r2SCAN gives Na4MgCr3O12 [Cc] a mean atomic volume of 13 A^3/atom.

r2SCAN+rVV10 predicts that CaPtSn [Pnma] has a formation energy of -1.0 eV/atom.

Measurements on ZnSnP2 (I-42d) find a band gap of 1.66 eV. HSE06 gives chalcopyrite zinc tin phosphide a calculated direct gap Eg^dir of 1.68 eV.

r2SCAN predicts that Hf2CN [R-3m] has an electrical resistivity of a square nanowire 8 nm wide at 300 K (r2SCAN) of 24.6 uOhm cm.

Experimentally, ZrCl (R-3m) has a volume of 22.37 Å³/atom (diffraction). r2SCAN+rVV10 predicts that ZrCl [R-3m] has a mean atomic volume of 23 A^3/atom.

r2SCAN+rVV10 predicts that Mg2SBr2 [P-3m1] has a calculated band gap of 4.5 eV.

r2SCAN+rVV10 predicts that Cs3KI4 [Pm-3m] has a mean atomic volume of 54 A^3/atom.

r2SCAN gives KNa2Nb2O2(PO4)3 [Cc] a mean atomic volume of 13 A^3/atom.

PBEsol predicts that RhCuBe2 [Fm-3m] has a mean atomic volume of 10 A^3/atom.

When LiBO2 (phase not stated) is measured, the density is 2.18 g/cm³ (298 K, monoclinic). r2SCAN predicts that LiBO2 (lithium metaborate) [I-42d] has a theoretical density of 2.89 g/cm^3.

LDA predicts that In2Pb4Bi [R-3m] has a formation energy of 0.0 eV/atom.

r2SCAN+D4 predicts that GaNbOCl5 [P-1] has a net spin moment of 0.0 μB per atom.